Calculated properties

With r2SCAN, we obtain for C substituting for N (site 1 of 2) in BN (P-6m2) (12.5% C) a net spin moment of the cell of 1 μB and a largest spin moment on one atom of 0.191 μB. Calculations on ilmenite-type lithium niobate with PBE yield a volume of 11.4 Å³/atom. In experiments on it, the volume is 11.26 Å³/atom (diffraction). With PBE, we obtain for a neutral V_{O} center (next to 3 Ti) in ordered Hf0.5Ti0.5O2 (Cm) (36-atom cell) a mean outward shift of the defect site's first shell of neighbours of 0.193 Å and a largest shift of a host atom of 0.241 Å. With PBE, we obtain for a S_{As} center (site 3 of 3) in Al6PAs3Sb2 (P1) (1 in 6) (remark: doubtful) a net spin moment of the cell of 0.099 μB and a largest spin moment on one atom of 0.006 μB. With PBEsol, we obtain for TiMoSi2 (P21/m) a shortest distance between two atoms of 2.488 Å. With HSE06@PBE, we obtain for an atomically thin sheet of BiSbS3 (Cm) (2 layers) a theoretical smallest direct gap of 1.714 eV. Calculations on a Ge_{Si} center (next to 4 Pt, 3 Ti and 2 Zr) in ZrTiPt2Si2 (Pmn21) (1 in 8) with r2SCAN yield a lattice constant a of 3.869 Å, a lattice constant b of 6.512 Å, a lattice constant c of 7.479 Å, a mean distance from the doped site to its 9 nearest neighbours of 2.660 Å and a change in volume per atom of 0.678 %. Calculations on MgZr2O5 (Cmcm) with rigid-ion Morse (force field) yield a volume of 13.8 Å³/atom. Calculations on Al4SiO8 (C2/m) with RPBE yield a mean electron effective mass of 0.41 m_e. Calculations on a neutral Se vacancy (site 1 of 4) in W3MoSe8 (Pmm2) (24-atom cell) with PBE+D3(BJ) yield a mean outward shift of the defect site's first shell of neighbours of -0.079 Å and a largest shift of a host atom of 0.098 Å. With r2SCAN, we obtain for the (001) face of sellaite (magnesium fluoride) (4.5 Å film) an ionization energy of 7.93 eV. With r2SCAN, we obtain for KHgAs (11-20) (P63/mmc) (9.0 Å film) an electron affinity of 2.94 eV. Calculations on MgGeO3 (C2/m) with PBEsol yield a formation energy of -2.16 eV/atom. In the lab, MgGeO3 (phase not stated) shows a formation enthalpy of -1208.3 kJ/mol (298 K). With PBEsol, we obtain for yttrium orthovanadate (100) (I41/amd) (7.1 Å film) a theoretical band gap of 3.11 eV. When bulk YVO4 (I41/amd) is measured, the band gap is 3.5 eV. Calculations on Ga2Al2P3Cl3 (C2) with PBEsol yield a bulk modulus of 62 GPa. With rev-vdW-DF2, we obtain for an atomically thin sheet of HfZrSn2S8 (Pm) (1 layer) an ionization energy of 6.83 eV. Calculations on γ′-tetrairon nitride (Pm-3m) with PBE yield a volume of 10.9 Å³/atom. In the lab, Fe4N (P-43m) shows a volume of 10.89 Å³/atom (diffraction). Calculations on a Be_{Ga} center in ordered Al0.75Ga0.25As (P-43m) (1 in 4) with PBEsol yield a lattice constant a of 5.644 Å, a mean distance from the doped site to its 4 nearest neighbours of 2.276 Å and a change in volume per atom of -1.730 %. With PBEsol, we obtain for cubic boron arsenide (F-43m) a lattice constant a of 4.781 Å, a density of 5.212 g/cm³, a mean distance to the nearest neighbour of 2.070 Å and a mean distance from As to its 4 nearest neighbours of 2.070 Å. Measurements on it find a = 4.777 Å and a density of 5.22 g/cm³. With PBE, we obtain for IrCoSi4 (11-20) (R-3m) (7.7 Å film) (remark: doubtful: it includes the strain energy of another functional's geometry) a surface energy of 1.44 J/m2. With PBE+D3(BJ), we obtain for a neutral H_{i} center in ScSb3Se4Te2 (Cm) (30-atom cell, from the pure elements) a formation energy of 1.06 eV. Calculations on PtAu (10-10) (R-3m) (6.6 Å film) with LDA (VWN) (remark: doubtful) yield a density of states within about 0.2 eV of the Fermi level of 0.893 states/eV per atom. Calculations on Mo2CoNi (Pmmm) with SevenNet-l3i5 (machine-learned potential) (remark: without LO-TO splitting) yield a highest zone-center phonon frequency of 255 cm-1. Calculations on GaAlNP (P3m1) with PET-OMat-S (machine-learned potential) yield a lowest optical phonon at the zone centre (negative if imaginary) of 108.2 cm⁻¹. With PBEsol, we obtain for a neutral N_{i} center in ordered Ge1.5Si1.5N4 (R3) (28-atom cell) a largest shift of a host atom of 0.692 Å. Calculations on strontium hydride (111) (Fm-3m) (16.9 Å film) with PBEsol (remark: doubtful: it includes the strain energy of another functional's geometry) yield a surface energy of 0.35 J/m2. Calculations on C54 titanium disilicide with PBE yield a volume of 14.2 Å³/atom. When it is measured, the volume is 14.14 Å³/atom (diffraction). Calculations on rock-salt lutetium nitride (110) (10.1 Å film) with HSE06+D3(BJ) yield an ionization energy of 3.67 eV. With revPBE, we obtain for a (001) film of AgCl (about 11 Å thick, with Li for the outermost Ag) an electron affinity of 3.54 eV. With optB86b-vdW, we obtain for Ta3Ge4Si2 (001) (C2) (13.4 Å film) a density of states within about 0.2 eV of the Fermi level of 0.631 states/eV per atom. With PBEsol, we obtain for InGaNAs (11-20) (R3m) (5.4 Å film) (remark: doubtful: the gap is so narrow that the bands may be crossed or inverted) a theoretical smallest direct gap of 0.376 eV. Calculations on ScInGa2O6 (R3) with LDA yield a theoretical band gap of 2.79 eV.